Calculations on HgMgSeTe (R3m) with DFT (PBEsol) (remark: doubtful: the gap is so narrow that the bands may be inverted) yield an electron effective mass of 0.04 electron masses.
With GFN1-xTB (tight binding), we obtain for Al7N2P3As2 (Imm2) a volume of 18 Å³ per atom.
Calculations on SrCaHf2O6 (Imm2) with SevenNet-l3i5+D3(BJ) (machine-learned potential) yield a shear modulus (Hill average) of 84.69 GPa, a Young's modulus (Hill average) of 216.8 GPa, a Poisson's ratio (Hill average) of 0.280, a longitudinal speed of sound in a polycrystal of 6.175 km/s, a transverse speed of sound in a polycrystal of 3.414 km/s and an elastic Debye temperature of 478.3 K.
With DFT (PBEsol), we obtain for Al2NP (R3m) (-1% isotropic strain within the (11-20) plane) a strain normal to the (11-20) plane of 0.829 %.
With PBE+D3(BJ), we obtain for In4BP5 (Cm) (+1% isotropic strain within the (001) plane) a theoretical smallest direct gap of 0.672 eV.
With MS2, we obtain for BaPbSn2O6 (Pmm2) an electron effective mass of 0.25 electron masses.
Calculations on RuWO5 (I4mm) (cell parameters taken from SnWO5) with PW91 yield a magnetic moment of 0.5 μB per atom.
With MACE-MPA-0 (machine-learned potential), we obtain for Li6CdO4 (P42/nmc) a shear modulus (Hill average) of 42.02 GPa, a Young's modulus (Hill average) of 107.5 GPa, an elastic constant C11 of 132.9 GPa, an elastic constant C12 of 73.39 GPa, an elastic constant C13 of 38.89 GPa and an elastic constant C33 of 160.2 GPa.
Calculations on TiMoC2 (R-3m) (on the lattice of VMoC2) with DFT (PBEsol) yield a mean distance to the nearest neighbour of 2.109 Å and a mean distance from the Ti site to its 6 nearest neighbours of 2.102 Å.
Calculations on CdZn2STe2 (Cm) with DFT (r2SCAN) yield a volume of 27 Å³ per atom.
With DFT (PBEsol), we obtain for Pu2C3-type yttrium sesquicarbide ([111] axis strained uniaxially by -1.5%) a lattice constant a of 8.138 Å, a density of 5.273 g/cm³, a mean distance to the nearest neighbour of 1.794 Å, a shortest distance from C to its first shell of neighbours of 1.339 Å, a longest distance from C to its first shell of neighbours of 1.339 Å and a mean transverse strain of 0.579 %. Experimentally, Y2C3 (Pu2C3 type, I-43d) has a density of 5.09 g/cm³ (X-ray density; prepared at 70 kbar, 1300 C, X-ray diffraction). Experimentally, unstrained Y2C3 (Pu2C3 type, cubic, I-43d) has a = 8.214 Å.
With DFT (PBE), we obtain for an isolated sheet of HfZrTe2Se2 (biaxial in-plane strain ε = +0.8%) a work function of 4.8 eV.
Calculations on dicobalt phosphide (Co2P) (Fm-3m) with DFT (PBEsol) yield a lowest optical phonon at the zone centre (negative if imaginary) of 311.7 cm⁻¹.
With DFT (PBEsol), we obtain for Pd5GaAs (P4/mmm) ([110] axis strained uniaxially by -1%) a density of states within about 0.2 eV of the Fermi level of 0.123 states/eV per atom, an energy relative to the unstrained cell of 1.070 meV/atom and a uniaxial stress, positive in tension of -2.202 GPa.
Calculations on In2AlP2As (P3m1) with MACE-MPA-0+D3(BJ) (machine-learned potential) yield an elastic constant C44 of 24.99 GPa, a Poisson's ratio (Hill average) of 0.324, a Vickers hardness (empirical estimate) of 4.496 GPa, a longitudinal speed of sound in a polycrystal of 5.077 km/s, a transverse speed of sound in a polycrystal of 2.592 km/s and an elastic Debye temperature of 297.4 K.
With DFT (r2SCAN), we obtain for YSc4GaN6 (Cmmm) a hole mass (harmonic mean over directions) of 0.367 m_e.
Calculations on AuInSTe (R3m) with PET-OMAD-S (machine-learned potential) yield a lowest optical phonon at the zone centre (negative if imaginary) of 17.01 cm⁻¹.
With DFT (PBEsol), we obtain for WMo4C5 (Amm2) a volume of 10 Å³ per atom.
Calculations on Pb2InSbO6 (P4/mmm) with PBEsol+U (remark: doubtful) yield a hole mass (harmonic mean over directions) of 0.687 m_e.
Calculations on sulvanite copper tantalum sulfide with hybrid DFT (HSE06) yield a theoretical band gap of 3.0 eV. In the lab, it shows an optical gap of 2.7 eV (at an unstated temperature, by optical absorption).
With DFT (r2SCAN), we obtain for hexagonal Ni2In a formation energy of 0.0 eV per atom.
Calculations on BaSrZr2Se6 (P-6m2) with SevenNet-0 (machine-learned potential) yield a lowest optical phonon at the zone centre (negative if imaginary) of -56.90 cm⁻¹.
With GW (G₀W₀@PBE), we obtain for CsAu3O2 (P-3m1) (-2.25% isotropic strain within the (10-10) plane) a theoretical smallest direct gap of 3.257 eV.
Calculations on NiAs-type chromium monotelluride (-1% isotropic strain within the (0001) plane) with DFT (PBEsol) (remark: not the ground state) yield a magnetic moment of 0.0 μB per atom. In experiments on unstrained CrTe (P63/mmc), the saturation moment per atom is 1.25 μB.
Calculations on MnTe (P63/mmc) with DFT (PBEsol) (remark: doubtful) yield a lattice constant c of 6.190 Å and a longest distance from Mn to its first shell of neighbours of 3.095 Å. In experiments on MnTe (P63/mmc), a = 4.13, c = 6.672 Å (α, NiAs type, 175 K).
With DFT (PBEsol), we obtain for ScZrVMn (Pmmm) (remark: not the ground state) a lattice constant a of 3.283 Å, a lattice constant b of 4.466 Å, a lattice constant c of 4.607 Å, a density of 5.949 g/cm³, a mean distance to the nearest neighbour of 2.772 Å and a shortest distance from Mn to its first shell of neighbours of 2.772 Å.
With DFT (PBE), we obtain for MoFeB (Fmmm) a formation energy of -0.2 eV per atom.
Calculations on BiTaF8 (Cmmm) with PBE0@PBE yield a theoretical smallest direct gap of 5.788 eV.
With DFT (PBE), we obtain for Li4Fe3CoO8 (R-3m) ([0001] axis strained uniaxially by -1%) a density of states within about 0.4 eV of the Fermi level of 0.554 states/eV per atom, a spin polarisation near the Fermi level of 0.61 % and a largest spin moment on one atom of 3.698 μB.
With PET-OMAD-S (machine-learned potential), we obtain for Zr4HfO10 (R-3m) a volume of 11 Å³ per atom.
Calculations on In4AlP3As2 (R3m) (-0.8% isotropic strain within the (0001) plane) with DFT (PBE) yield a lattice constant a of 4.180 Å, a lattice constant c of 51.82 Å, a density of 4.633 g/cm³, a mean distance to the nearest neighbour of 2.531 Å, a shortest distance from P to its first shell of neighbours of 2.376 Å and a longest distance from P to its first shell of neighbours of 2.575 Å.
With PET-OMAD-S+D3(BJ) (machine-learned potential), we obtain for ZrPtS4 (P2/m) ([010] axis strained uniaxially by -2%) an energy relative to the unstrained cell of 3.089 meV/atom and a uniaxial stress, positive in tension of -2.783 GPa.